- Mg2Cd4SSe5 in Pm, Te substitutional on Se (Te_Se) (site 1 of 5), sublattice concentration 1/10: DD-r2SCANH computed largest gap near EF 2.614 eV, computed electronic gap between occupied and empty levels 2.614 eV
- kesterite-type Cu2ZnSnSe4: DFT-HSE06 computed largest gap near EF 0.792 eV, computed electronic gap between occupied and empty levels 0.792 eV; vs measured: band gap = 0.95 eV (tetragonal (kesterite or stannite), 300 K, spectroscopic ellipsometry)
- marrite (AgPbAsS3), I substitutional on S (I_S) (3-fold site), sublattice concentration 1/12: DFT-HSE06 (remark: doubtful) computed largest gap near EF 1.415 eV
- indium aluminum phosphide In5Al2P7 in P1, Mg substitutional on In (Mg_In) (site 3 of 5), sublattice concentration 1/10: DFT-HSE06 computed largest gap near EF 1.937 eV, computed electronic gap between occupied and empty levels 0.000 eV
- magnesium nickel fluoride MgNiF5 in C2/c, neutral Mg-on-Ni antisite (Mg_Ni), supercell of 28 atoms: DFT-HSE06 (remark: not the ground state; doubtful) computed largest gap near EF 1.543 eV
- Th2S3-type Ti2O3, Hf substitutional on Ti (Hf_Ti) (site 2 of 2), sublattice concentration 1/16: GW (G₀W₀@r2SCAN) (remark: doubtful) computed largest gap near EF 0.505 eV, computed electronic gap between occupied and empty levels 0.505 eV; vs measured: undoped Ti2O3 (phase not stated): band gap = 0.2 eV (semiconducting phase below 390 K)
- AgCu2PS4 in Pmn21, Pb substituting for Cu, 1 in 8: HSE12 (remark: doubtful) computed largest gap near EF 1.102 eV
- orthorhombic GeS in Pnma, Si substitutional on S (Si_S), 6.25% Si substitution: HISS (remark: doubtful) computed largest gap near EF 0.744 eV; vs measured: undoped GeS (Pnma): band gap = 1.65 eV
- HfSn3S2Se6 in P2/m, Te substituting for S, 1 in 4: HSE06+D3(BJ) computed largest gap near EF 0.229 eV, computed electronic gap between occupied and empty levels 0.229 eV
- Hg6Zn3TeS5Se3 in P1, middle one of the dopant pairs: PBEsol0 computed largest gap near EF 1.097 eV, computed electronic gap between occupied and empty levels 1.097 eV
- Sr-Cu-Sn compound SrCu4Sn in F-43m: DFT-HSE06 computed largest gap near EF 0.417 eV, computed electronic gap between occupied and empty levels 0.417 eV
- hexagonal CsCdBr3, Hg substitutional on Cd (Hg_Cd), sublattice concentration 1/12: DFT (LDA) computed largest gap near EF 2.365 eV, computed electronic gap between occupied and empty levels 2.365 eV; vs measured: undoped CsCdBr3 (P63/mmc): optical gap = 4.1 eV (experimental value quoted from earlier work)
- cadmium zinc telluride Cd2Zn5Te7 in R3m, neutral Zn-site vacancy (V_Zn) (site 5 of 5), supercell of 42 atoms: rev-vdW-DF2 computed largest gap near EF 0.565 eV, computed electronic gap between occupied and empty levels 0.000 eV
- CsRbAg2HfSe4 in P2, neutral Hf-on-Ag antisite (Hf_Ag) (site 2 of 2), supercell of 36 atoms: DD-r2SCANH computed largest gap near EF 1.503 eV, computed electronic gap between occupied and empty levels 1.346 eV, net spin magnetisation per cell 1 μ_B, maximum local spin moment 0.194 μ_B
- strontium yttrium copper selenide SrYCuSe3 in Cmcm: DFT-PBEsol computed largest gap near EF 0.933 eV, computed electronic gap between occupied and empty levels 0.933 eV
- orthorhombic CuGeO3 in Pmma, Mg substitutional on Cu (Mg_Cu), 25% Mg substitution: MS-PBEl (remark: not the ground state) computed largest gap near EF 1.110 eV, computed electronic gap between occupied and empty levels 1.110 eV; vs measured: undoped CuGeO3 (orthorhombic chain germanate, Pmma): band gap = 3.5 eV (optical absorption)
- ε-FeSi in P2_13, Cd substitutional on Fe (Cd_Fe), sublattice concentration 1/32: HSEsol computed largest gap near EF 1.185 eV, computed electronic gap between occupied and empty levels 1.185 eV; vs measured: undoped FeSi (ε, B20, P213): band gap = 0.06 eV
- tantalum oxide Ta2O5 in Pmmn: PBE0 computed largest gap near EF 4.570 eV, computed electronic gap between occupied and empty levels 4.570 eV; vs measured: Ta2O5 (phase not stated): band gap = 4.2 eV (300 K)
- Mg3MoO6 in R3, neutral Mg-on-Mo antisite, 70-atom cell: DD-RSH-CAM computed largest gap near EF 1.396 eV, computed electronic gap between occupied and empty levels 1.331 eV, net spin magnetisation per cell 4 μ_B, maximum local spin moment 0.686 μ_B
- indium gallium aluminum nitride InGa3Al2N6 in P31m, neutral In-on-Al antisite (In_Al), supercell of 36 atoms: DFT-HSE06 computed largest gap near EF 3.178 eV, computed electronic gap between occupied and empty levels 3.178 eV
- tetragonal BeAgVO4 in I-4, no. 82, neutral Be-on-Ag antisite, calculated in a cell of 35 atoms: DFT-HSE06 computed largest gap near EF 2.692 eV, computed electronic gap between occupied and empty levels 0.070 eV, net spin magnetisation per cell 1 μ_B, maximum local spin moment 0.292 μ_B
- indium aluminum phosphide In2AlP3 in C2, Pb substitutional on In (Pb_In) (site 2 of 3), sublattice concentration 1/16: DFT-HSE06 computed largest gap near EF 1.503 eV, computed electronic gap between occupied and empty levels 0.000 eV
- magnesium manganese oxide Mg2MnO3 in C2/m: GAM computed largest gap near EF 2.407 eV, computed electronic gap between occupied and empty levels 2.407 eV
- β-SO3 in P2_1/c, Pt substitutional on S (Pt_S), 12.5% Pt substitution: HSE06+D3 computed largest gap near EF 2.307 eV, computed electronic gap between occupied and empty levels 2.307 eV, net spin magnetisation per cell 2 μ_B, maximum local spin moment 0.608 μ_B